{"formula": "FeIr2Ni8", "sg": "C2/m", "case": "(110) surface, 3.4 Å film", "xc": "HISS", "remark": "doubtful", "E_vac − E_F [eV]": 4.4}
{"formula": "Cu2SiSe3", "sg": "Cc", "xc": "r2SCAN", "a [Å]": 6.676, "unit-cell parameter b [Å]": 11.73, "cell length c [Å]": 6.681, "crystallographic density D_x [g cm⁻³]": 5.250, "nearest-neighbor distance averaged over all atoms [Å]": 2.322, "lattice parameter β (conventional cell) [degrees]": 108.5, "lab value": "a = 6.669, b = 11.797, c = 6.633 Å (single crystal, single-crystal X-ray diffraction, on the paper's own axes), density = 5.237 g/cm³ (β, monoclinic, X-ray density)"}
{"formula": "BaTi2AlO6", "sg": "Cm", "xc": "PBEsol+DMFT", "maximum long-time d-shell magnetic moment in the paramagnetic phase [Bohr magnetons]": 0.983, "maximum short-time (τ = 0) d-shell moment [Bohr magnetons]": 1.386}
{"formula": "SrPdP", "sg": "P213", "xc": "PET-OMat-S (machine-learned potential)", "shear modulus (VRH average) [GPa]": 20.83, "VRH-averaged elastic modulus E [GPa]": 57.09, "c11 [GPa]": 92.17, "c12 [GPa]": 64.02, "c44 [GPa]": 27.09, "ν (Hill average)": 0.370}
{"formula": "BiCu2F8", "sg": "No. 12", "xc": "optB88-vdW", "magnetic moment per atom [μB per atom]": 0.0}
{"formula": "CdFHO (010)", "sg": "No. 31", "case": "11.0 Å thin film", "xc": "r2SCAN", "ionization energy [eV]": 7.2}
{"formula": "C2La3Si2 (100)", "sg": "No. 139", "case": "5.7 Å thin film", "xc": "PBEsol", "specific surface energy [J/m²]": 1.4}
{"formula": "Ga2Te5", "sg": "No. 87", "case": "Co_Te defect (4-fold site), on 1 of 20 sublattice sites", "xc": "HSE06", "computed widest band gap in the vicinity of the Fermi level [eV]": 1.256, "computed HOMO-LUMO energy gap ΔE_HL [eV]": 1.256, "total magnetization of the cell [Bohr magnetons]": 1, "largest local magnetic moment (spin contribution) [Bohr magnetons]": 1.421, "lab value": "Ga2Te5 (I4/m): smallest direct gap = 1.36 eV (film, optical absorption corrected for scattering)"}